| crystal | symmetry | case | method | remark | result | expt. |
|---|---|---|---|---|---|---|
| tungsten tantalum sulfide (WTaS<sub>4</sub>) | - | 2D sheet | PBEsol | - | calculated band gap 0.00 eV | - |
| HgMg<sub>5</sub>Se<sub>2</sub>Te<sub>4</sub> | P3m1, No. 156 | - | MS2 | - | hole mass (harmonic mean over directions) 0.275 m_e | - |
| Ge5S3Se2 | Imm2 | - | PBE | - | volume 21.7 Å³ per atom | - |
| hafnium titanium nitride (HfTiN<sub>2</sub>) | P-3m1, No. 164 | in the unit cell of HfMoN<sub>2</sub> | PBE | - | mean distance to the nearest neighbour 2.208 Å; mean distance from the Ti site to its 6 nearest neighbours 2.171 Å | - |
| AlInAsSb | Pm, No. 6 | uniaxial strain ∥ [100]: +0.75% | r2SCAN | - | longest distance from As to its first shell of neighbours 2.712 Å | - |
| scandium yttrium aluminum oxide (ScYAl<sub>2</sub>O<sub>6</sub>) | R32, No. 155 | - | SevenNet-l3i5 (machine-learned potential) | without LO-TO splitting | top optical phonon 734 cm⁻¹ | - |
| delta-WN | P-6m2, No. 187 | -1.5% isotropic strain within the (0001) plane | r2SCAN | - | lowest optical phonon at the zone centre (negative if imaginary) 473.0 cm⁻¹ | - |
| hafnium titanium nitride (HfTi<sub>4</sub>N<sub>5</sub>) | R-3m, No. 166 | - | PBE | - | density of states within about 0.2 eV of the Fermi level 0.418 states/eV per atom | - |
| Bi<sub>5</sub>SbSe<sub>9</sub> | - | 2D sheet | HSE06@PBE | - | electron affinity 4.78 eV | - |
| ruthenium cobalt silicide (RuCo<sub>3</sub>Si<sub>4</sub>) | R3, No. 146 | - | SevenNet-0 (machine-learned potential) | - | volume 11.5 Å³ per atom | - |
| Tl<sub>2</sub>ClI | Amm2, No. 38 | uniaxial strain ∥ [100]: -1.5% | PBEsol | - | longest distance from Cl to its first shell of neighbours 2.920 Å; mean transverse strain 0.585 % | - |
| molybdenum oxide (MoO<sub>3</sub>) | - | 2D sheet, both in-plane lattice constants changed by +1.5% | HSE06 | - | electron affinity 6.51 eV | - |
| hafnium titanium silicide (HfTi<sub>3</sub>Si<sub>4</sub>) | Pmc2<sub>1</sub>, No. 26 | - | r2SCAN | - | density of states within about 0.4 eV of the Fermi level 0.353 states/eV per atom; energy relative to the Pm order 6.520 meV/atom | - |
| indium aluminum oxide (InAlO<sub>3</sub>) | P6<sub>3</sub>/mmc, No. 194 | -1% isotropic strain within the (10-10) plane | PBE | - | mean electron mass 0.27 electron masses | - |
| intermetallic Ag<sub>2</sub>CuIn | I-4m2, No. 119 | - | MACE-MPA-0 (machine-learned potential) | - | elastic constant C44 32.09 GPa; Poisson's ratio (Hill average) 0.396 | - |
| WMoS<sub>2</sub>Se<sub>2</sub> | P3m1, No. 156 | - | r2SCAN | - | calculated smallest direct gap 1.550 eV | WMoS2Se2 (alloy, P63/mmc): optical gap 1.74 eV (nanostructure, UV-Vis absorbance) |
| TiTaC2 | P4/mmm | +1% uniaxial strain along [100] | WC | - | density of states within about 0.2 eV of the Fermi level 0.298 states/eV per atom; mean Fermi velocity 6.832 10⁵ m/s | - |
| In<sub>2</sub>GaP<sub>2</sub>As | P3m1, No. 156 | - | HSE06 | - | calculated smallest direct gap 1.413 eV | - |
| cadmium vanadium oxide (Cd<sub>2</sub>VO<sub>4</sub>) | P4<sub>3</sub>22, No. 95 | - | PBE+U | - | lattice constant a 6.491 Å; lattice constant c 8.913 Å | - |
| tetragonal Ruddlesden-Popper Sr3Hf2O7 | I4/mmm | at 10 GPa | PBE | - | volume 14.0 Å³ per atom | - |
| iridium platinum palladium silicide (IrPt<sub>2</sub>PdSi<sub>4</sub>) | Pm, No. 6 | uniaxial strain ∥ [001]: +1.5% | MACE-MPA-0 (machine-learned potential) | - | volume 15.0 Å³ per atom | - |
| lead bismuth niobium oxide (Pb<sub>2</sub>BiNbO<sub>6</sub>) | Amm2, No. 38 | - | PBE | without LO-TO splitting | top optical phonon 786 cm⁻¹ | - |
| strontium titanium tin oxide (Sr<sub>2</sub>TiSnO<sub>6</sub>) | Fm-3m, No. 225 | +2% isotropic strain within the (001) plane | rigid-ion Morse (force field) | - | volume 13.0 Å³ per atom | - |
| AlBNAs | P-6m2 | - | PET-MAD-S 1.6+D3(BJ) (machine-learned potential) | doubtful: it relaxed to a cell whose proportions differ from the given one's by over 8% | elastic constant C44 4.08 GPa; Poisson's ratio (Hill average) 0.261 | - |
| hafnium tantalum oxide (HfTa<sub>2</sub>O<sub>6</sub>) | P-3m1, No. 164 | in the unit cell of HfZr<sub>2</sub>O<sub>6</sub> | PBE | - | density of states within about 0.2 eV of the Fermi level 0.417 states/eV per atom | - |
| titanium indium oxide (TiIn<sub>3</sub>O<sub>6</sub>) | R3, No. 146 | - | r2SCAN+rVV10 | - | density of states within about 0.2 eV of the Fermi level 0.288 states/eV per atom; spin polarisation near the Fermi level 74.67 %; largest spin moment on one atom 0.491 μB | - |
| 8H-ZnS | - | -2% isotropic strain within the (0001) plane | HSE06@PBE | - | calculated band gap 3.45 eV | unstrained ZnS (8H, P63mc): band gap 3.83 eV |
| lutetium scandium tantalum oxide (LuScTa<sub>2</sub>O<sub>8</sub>) | P2, No. 3 | - | r2SCAN | doubtful | hole mass (harmonic mean over directions) 2.181 m_e | - |
| α-NbBiO<sub>4</sub> | - | - | PBE | - | bulk modulus 73 GPa | - |
| HfGeO4 | I41/a | +6.75% shear strain between [100] and [001] | HSE06@PBE | - | calculated band gap 6.20 eV | - |
| HfAl<sub>4</sub>GeSi<sub>2</sub>O<sub>14</sub> | Cm, No. 8 | - | rSCAN | - | calculated smallest direct gap 4.677 eV | - |
| intermetallic Li<sub>3</sub>Cd | Fm-3m, No. 225 | - | PET-MAD-S 1.6 (machine-learned potential) | - | volume 17.8 Å³ per atom | - |